[rev-vdW-DF2] graphite (carbon) (No. 194), under biaxial strain of -1.2% in the (0001) plane: c11 = 1158 GPa, c12 = 234.9 GPa, c13 = 3.47 GPa, c33 = 44.29 GPa, c44 = -2.29 GPa, strain energy Es = 10.80 meV atom⁻¹ [experimental value: unstrained C (P63/mmc): C44 = 4.95 GPa (single crystal, 300 K); unstrained C (graphite, P63/mmc): C11 = 1060 GPa (velocity of sound), C12 = 180 GPa (single crystal, 293 K), C13 = 15 GPa (velocity of sound), C33 = 36.5 GPa (single crystal, 293 K)]
[PET-MAD-S 1.6 (machine-learned potential)] TaNbGe2 (No. 187): c11 = 164.2 GPa, c12 = 101.2 GPa, c13 = 31.04 GPa, c33 = 351.9 GPa, c44 = -14.33 GPa
[DFT-PBEsol] rhombohedral lanthanum aluminate, under 9 GPa (remark: doubtful: the differences between the cells may be largely numerical noise or rounding): c11 = 261.4 GPa, c12 = 303.9 GPa, c44 = 87.34 GPa [experimental value: LaAlO3 (R-3c) at ambient pressure: C11 = 337 GPa (Brillouin scattering and ultrasound), C12 = 151 GPa (Brillouin scattering and ultrasound), C44 = 121 GPa (Brillouin scattering and ultrasound)]
[PET-OMAD-S (machine-learned potential)] SbAlP2 (No. 156) (remark: doubtful: the cell is unstable against strain in DFT): c11 = 88.08 GPa, c12 = 32.82 GPa, c13 = 17.72 GPa, c33 = 32.27 GPa, c44 = -43.19 GPa
[PET-OMAD-S (machine-learned potential)] rhombohedral sodium azide: c11 = 30.87 GPa, c12 = 11.38 GPa, c13 = 20.39 GPa, c33 = 88.31 GPa, c44 = -3.44 GPa
[PET-MAD-S 1.6 (machine-learned potential)] LaN2 (No. 225) (remark: doubtful: the cell is unstable against strain in DFT): c11 = 44.50 GPa, c12 = 128.3 GPa, c44 = 63.82 GPa
[DFT-PBEsol] calcium carbide-I: c11 = 104.3 GPa, c12 = 31.92 GPa, c13 = 16.98 GPa, c33 = 250.0 GPa, c44 = -2.12 GPa
[DFT-PBEsol] VPdSi (P4/nmm) (remark: doubtful: the cell is unstable against strain in DFT): c11 = 181.9 GPa, c12 = 222.5 GPa, c13 = 133.9 GPa, c33 = 272.2 GPa, c44 = 102.3 GPa
[PET-OMat-S (machine-learned potential)] CdIn2 (No. 225): c11 = 23.81 GPa, c12 = 28.60 GPa, c44 = -3.95 GPa
[DFT-PBEsol] δ-titanium hydride (No. 225) (remark: doubtful: the cell is unstable against strain in DFT): c11 = 128.4 GPa, c12 = 164.1 GPa, c44 = -14.68 GPa
[DFT-PBEsol] B2 titanium aluminide (remark: doubtful: the cell is unstable against strain in DFT): c11 = 83.86 GPa, c12 = 136.1 GPa, c44 = 74.86 GPa
[PET-OMAD-S (machine-learned potential)] NaCl-type lanthanum bismuthide: c11 = 115.1 GPa, c12 = 27.58 GPa, c44 = -3.51 GPa, maximum phonon frequency at Γ (simulation cell) = 94.07 cm-1
[DFT-PBE] silver bifluoride (No. 166), fixed NaHF2 cell: c11 = 52.36 GPa, c12 = 95.15 GPa, c13 = 98.07 GPa, c33 = 110.4 GPa, c44 = -19.76 GPa
[PET-OMat-S (machine-learned potential)] Ag2ZnGe (No. 216) (remark: doubtful: the cell is unstable against strain in DFT): c11 = 54.76 GPa, c12 = 84.12 GPa, c44 = 2.49 GPa
[DFT-PBEsol] BaZnSbF (No. 129) (remark: doubtful: the cell is unstable against strain in DFT): c11 = 92.63 GPa, c12 = 31.47 GPa, c13 = 35.89 GPa, c33 = 53.08 GPa, c44 = -6.49 GPa
[PET-MAD-S 1.6 (machine-learned potential)] AuCuIn (No. 216): c11 = 88.26 GPa, c12 = 90.06 GPa, c44 = -3.82 GPa